With GAM, we obtain for Al2 Ni3 Zn1 [P4/mmm] a near-Fermi-level density of states (DOS, window half-width ≈ 0.2 eV) of 0.491 states/eV per atom, a G_VRH of 76.37 GPa, a Hill-averaged Young's modulus of 193.6 GPa, an elastic tensor component C11 of 185.4 GPa, an elastic tensor component C12 of 117.9 GPa and an elastic tensor component C13 of 116.2 GPa. Calculations on Cu1 Ru3 Y2 [R3̄m] with DFT-PBEsol yield a lowest zone-center optical phonon frequency (negative if imaginary) of 88.70 cm-1, a phonon contribution to the basal-plane electrical resistivity at 300 K of 50.80 micro-ohm cm, a phonon-limited electrical resistivity ρ_c at 300 K of 84.09 micro-ohm cm, a dimensionless electron–phonon coupling λ_el-ph of 0.809 and an electronic mean free path at T = 300 K of 2.589 nm. Calculations on Ba1 Ca1 Mg1 Zn1 [F4̄3m] with r²SCAN+rVV10 yield a ΔE_f of -0.1 eV atom⁻¹. Calculations on Al2 Hf3 In3 [P6̄2m] with SevenNet-l3i5 (machine-learned potential) (remark: doubtful: it relaxed to a cell whose proportions differ from the given one's by over 8%) yield an elastic tensor component C44 of 48.45 GPa, a Hill-averaged Poisson ratio of 0.380, a polycrystalline longitudinal sound velocity of 3.628 km s⁻¹, an isotropic aggregate V_S of 1.596 km s⁻¹ and a Debye temperature from elastic wave velocities of 195.4 K. With DFT-HSE06, we obtain for HfTiC2 [Pmmn] (on the lattice of HfZrC2) a calculated VBM–CBM gap of 0.0 eV. With DFT-HSE06, we obtain for zinc-blende ZnSe [F-43m] (at 2 GPa) (remark: without LO-TO splitting) a maximum zone-center phonon frequency (no LO-TO splitting) of 214 cm-1. Experimentally, ZnSe (zinc blende, F-43m) at ambient pressure has a highest zone-centre phonon of 205 cm⁻¹ (powder, 300 K, Raman scattering). With DFT-r2SCAN, we obtain for As3 In7 P2 Sb2 [R3m] (uniaxially strained by -0.75% along [11̄00]) an atomic volume of 29 Å^3/atom. Calculations on B1 Ga1 In2 Sb4 [Pmm2] with DFT-PBEsol yield a ΔE_f of 0.2 eV atom⁻¹. With MACE-MPA-0 (machine-learned potential), we obtain for ZrTaRu2 [Fm-3m] a ΔE_f of -0.5 eV atom⁻¹. Calculations on Nb1 Pd1 W1 Zr1 [Immm] (+2% strain along [010], no Poisson relaxation) with DFT-PBEsol yield a calculated VBM–CBM gap of 0.0 eV. With DFT-HSE06, we obtain for Ba1 Pb1 Te2 [R3m] a calculated VBM–CBM gap of 1.9 eV. With Stillinger-Weber (force field), we obtain for Cd1 Se3 Te1 Zn3 [R3m] an elastic tensor component C44 of 28.53 GPa, a Hill-averaged Poisson ratio of 0.297, a polycrystalline longitudinal sound velocity of 4.393 km s⁻¹, an isotropic aggregate V_S of 2.361 km s⁻¹ and a Debye temperature from elastic wave velocities of 267.0 K. Calculations on Hf3 Nb2 Sc1 [P6̄2m] (lattice parameters set to ScHf₃Zr₂ values) with MS2 yield a near-Fermi-level density of states (DOS, window half-width ≈ 0.2 eV) of 1.300 states/eV per atom. With DFT (LDA), we obtain for Hf2 Mn1 Ru1 [Fm3̄m] an atomic volume of 15 Å^3/atom. Calculations on Y6Pd2LiAg3 [I4mm] with DFT-r2SCAN yield a D_calc of 6.441 g cm⁻³, a nearest-neighbor distance averaged over all atoms of 3.050 Å, a unit-cell parameter a of 5.064 Å, a lattice constant c of 21.65 Å, an Ag–neighbour distance averaged over the 8 closest atoms of 3.139 Å and a Li–neighbour distance averaged over the 8 closest atoms of 3.153 Å. With DFT-HSE06, we obtain for Be1 Se1 [P4₂/mnm] (uniaxially strained by -1% along [001]) an atomic volume of 18 Å^3/atom. With PET-OMat-S (machine-learned potential), we obtain for Ca1 Cd1 K2 Sb2 [P4̄m2] a G_VRH of 11.82 GPa, a Hill-averaged Young's modulus of 29.71 GPa, an elastic tensor component C11 of 41.98 GPa, an elastic tensor component C12 of 8.46 GPa, an elastic tensor component C13 of 12.36 GPa and an elastic tensor component C33 of 33.04 GPa. With MACE-MPA-0 (machine-learned potential), we obtain for Al1 B1 Ga1 P3 [P3m1] ((0001) in-plane biaxial strain of +1.5%) an atomic volume of 18 Å^3/atom. With DFT-PBEsol, we obtain for L12 Ni₃Ge ((111) in-plane biaxial strain of -3%) (remark: doubtful: the average over energy may be far from the value at the Fermi level itself, and can even change the other way) a near-Fermi-level density of states (DOS, window half-width ≈ 0.2 eV) of 0.550 states/eV per atom. With DFT-HSE06, we obtain for In3GaP4 [P3m1] a calculated VBM–CBM gap of 1.3 eV. Experimentally, In0.75Ga0.25P (P63mc) has a band gap of 1.6 eV (nanostructure, 10 K, photoluminescence assigned to band-to-band emission). With PET-OMat-S (machine-learned potential), we obtain for Ru2AgGa4 [I4/mmm] (remark: without LO-TO splitting) a maximum zone-center phonon frequency (no LO-TO splitting) of 237 cm-1. Calculations on Al1 As1 Ga2 Sb2 [P3m1] with PET-MAD-S 1.6 (machine-learned potential) yield a bulk modulus B_0 of 54 GPa. Calculations on ordered Cd₀.₅Zn₀.₅Te [I4̄2d] with PBEsol+D3(BJ) yield an energy relative to the R3m phase of -17.43 meV atom⁻¹. Calculations on PtNiCuAl2 [Cm] with OFR2 yield a near-Fermi-level density of states (DOS, window half-width ≈ 0.4 eV) of 0.454 states/eV per atom. Calculations on Ge3 Pb1 Si3 Sn1 [Pm] (biaxially strained by +2% in the (001) plane, cell otherwise fixed) with OFR2 yield a near-Fermi-level density of states (DOS, window half-width ≈ 0.2 eV) of 0.050 states/eV per atom. Calculations on PdAuAgIn [I-4m2] with DFT-HSE06 yield a near-Fermi-level density of states (DOS, window half-width ≈ 0.2 eV) of 0.302 states/eV per atom and a Fermi-surface average of v_F of 12.18 10⁵ m/s. Calculations on ZrHf2C2 [Immm] with DFT-HSE06 yield a ΔE_f of -0.9 eV atom⁻¹. With DFT-r2SCAN, we obtain for Ir1 Pt1 Si1 [F4̄3m] a bulk modulus B_0 of 260 GPa. Calculations on Cu3 Ge1 Zn2 [R3̄m] with PET-OMat-S (machine-learned potential) yield a ΔE_f of 0.0 eV atom⁻¹. With PET-OMAD-S (machine-learned potential), we obtain for Pt1 S3 Se1 Sn1 [C2/m] a bulk modulus B_0 of 40 GPa. Calculations on Ag2In2SnSb [P-4m2] with DFT-PBEsol yield a bulk modulus B_0 of 64 GPa. Calculations on SrCu2SiS4 [I-42m] with PBE0 yield a calculated smallest direct gap of 3.239 eV. As measured, SrCu2SiS4 (P31) has a smallest direct gap of 3.4 eV (powder, diffuse reflectance).